DFT results

compound & space group & expt. & theory & lattice constant a [Å] & lattice constant b [Å] & lattice constant c [Å] \\
\hline
BaZnOS & Cmcm & a = 3.962, b = 12.854, c = 6.117 Å (240 K, diffraction, on the paper's own axes) & DFT-r2SCAN & 3.949 & 12.91 & 6.129 \\